DFT results

Calculations on a sheet of InGaSe2 with r2SCAN+rVV10 (remark: doubtful) yield an ionization potential (IP) of 6.36 eV.
With DFT (PBE), we obtain for cubic VN in Fm-3m, #225 (on the lattice of NbN) (remark: doubtful) a magnetization M of 0.58 μB per atom.
With hybrid DFT (HSE06), we obtain for cubic SrCaHf2O6 in Fm-3m, #225 a calculated energy gap of 5.34 eV.
Calculations on a sheet of SnSe2 with PBE+D3(BJ) yield an average in-plane Young's modulus Y2D of 59.67 N/m.
Calculations on In2PSb in R3m (at 8 GPa) with DFT (PBE) yield a unit cell dimension a of 4.247 Å, a c of 21.04 Å, a mass density of 5.796 g/cc, a mean nearest-neighbour distance of 2.550 Å, a min. P–1NN distance of 2.482 Å and a longest P–neighbour distance in the first coordination sphere of 2.547 Å.
With r2SCAN+D3(BJ), we obtain for α-BeCl2 a bulk elastic modulus of 14 GPa.
Calculations on rhombohedral PbNi3SnS2 in R-3m, #166 (-1.2% biaxial strain in the (0001) plane) with DFT (PBE) yield a V/N of 17.4 Å3/atom.
Calculations on bixbyite In2O3 with HSE06@PBE yield a calculated minimum direct band gap of 2.505 eV. Experiment gives In2O3 (Ia-3) a band gap of 2.6 eV.
With DFT (r2SCAN), we obtain for Mn2ZnHgSb4 in P-3m1 (remark: not the ground state) a magnetization M of 0.76 μB per atom.
With PET-OMAD-S (machine-learned potential), we obtain for tetragonal HgTlAlTe4 in I-4, #82 a V/N of 33.0 Å3/atom.
With WC, we obtain for beta-HGaO2 a calculated energy gap of 3.42 eV. As measured, HGaO2 (Pnma) has a band gap of 4.9 eV (nanostructure, UV-vis absorption).
Calculations on tetragonal InGa3Al2P6 in P-4m2, #115 (-1% biaxial strain in the (110) plane) with DFT (PBEsol) yield a V/N of 20.8 Å3/atom.
With DFT (r2SCAN), we obtain for cubic Fe3Ge in Pm-3m, #221 a calculated energy gap of 0.00 eV.
With DFT (r2SCAN), we obtain for HgSnCO in R3m a ΔHf of 0.05 eV atom⁻¹.
Calculations on monoclinic SiGe2N4 in P2_1/m, #11 (+1% biaxial strain in the (010) plane) with DFT (PBEsol) yield a V/N of 11.9 Å3/atom.
With DFT (PBEsol), we obtain for SnSi2O6 in C2 (-2.25% biaxial strain in the (001) plane) a longest Si–neighbour distance in the first coordination sphere of 1.639 Å and an out-of-plane strain ε⊥ for the (001) orientation of 0.927 %.